DFT results

Compound; Space group; Case; Functional; Remark; V/N [Å³/atom]; measured
Zr3W3Bi2; R32; -; DFT-PBE; -; 20.1; -
In2AlPSb2; P3m1; at 2 GPa; DFT-PBEsol; -; 28.5; -
VRh2Sn; I4/mmm; +0.5% biaxial strain in the (001) plane; DFT-r2SCAN; -; 15.3; unstrained VRh2Sn (I4/mmm): volume = 15.04 Å³/atom (diffraction)
orthorhombic SiSe2; -; -; rev-vdW-DF2; -; 27.7; volume = 28.25 Å³/atom (diffraction)
Zr2V3W4Mo; Cmm2; -; MACE-MPA-0 (machine-learned potential); -; 16.4; -
SnSSe; Cm; +2.4% biaxial strain in the (100) plane; PBE+D3(BJ); -; 24.7; -
SnC; P3m1; -; DFT-PBE; -; 16.9; -
YTaO4; I-4m2; -; AM05; -; 14.7; YTaO4 (P2/c): volume = 12.25 Å³/atom (diffraction)
Hf3Nb3CN5; P2/m; -; DFT-PBEsol; -; 11.1; -
SiSn; Ama2; -; GFN1-xTB (tight binding); -; 26.6; -
Ti; Im-3m; -; DFT-PBEsol; -; 16.5; volume = 17.68 Å³/atom (298 K, diffraction)
ZrGeSiO6; P2; at 10 GPa; PET-MAD-S 1.6 (machine-learned potential); -; 16.3; -
Al2NP; P-6m2; -; PET-MAD-S 1.6+D3(BJ) (machine-learned potential); doubtful: it relaxed to a cell whose proportions differ from the given one's by over 8%; 20.9; -
LaAsP2; C2/m; +3% biaxial strain in the (010) plane; DFT-PBE; -; 22.8; -
SiO2; C2; -; PET-OMAD-S (machine-learned potential); -; 17.3; SiO2 (P3121): volume = 12.58 Å³/atom (diffraction)
MgZn2S2Se; P3m1; at 2 GPa; PET-MAD-S 1.6 (machine-learned potential); -; 21.0; -